Calculations on Zn4Se2STe (#6) (+1.5% biaxial strain in the (010) plane) with DFT-PBE yield a theoretical band gap of 0.65 eV.
With DFT-PBEsol, we obtain for Sc5Ga2N7 (#12) a theoretical band gap of 0.51 eV.
With DFT-HSE06, we obtain for ordered ZnTe0.75S0.25 (#1) a theoretical band gap of 1.63 eV.
Calculations on cubic Laves phase NbCr2 with r2SCAN+rVV10 yield a density of states within about 0.2 eV of the Fermi level of 0.974 states/eV per atom.
Calculations on CoRu (#166) (on the lattice of CoFe) with DFT-PBEsol yield a mean Fermi velocity of 4.725 10⁵ m/s and a largest spin moment on one atom of 0.000 μB.
Calculations on Ba2TiSnO6 (#225) (+0.75% biaxial strain in the (110) plane) with rigid-ion Morse (force field) yield a volume of 13.5 Å³/atom.
With r2SCAN+D4, we obtain for Ga2TeSe (R3m) (at 3 GPa) a theoretical smallest direct gap of 0.613 eV. As measured, GaTe0.5Se0.5 (alloy, monoclinic, C2/m) has a band gap of 1.8 eV (nanostructure, photoluminescence).
With DFT-r2SCAN, we obtain for Ge3Si5C4 (Pm) (-2.4% biaxial strain in the (100) plane) (remark: doubtful) an energy relative to the unstrained cell of 11.38 meV/atom.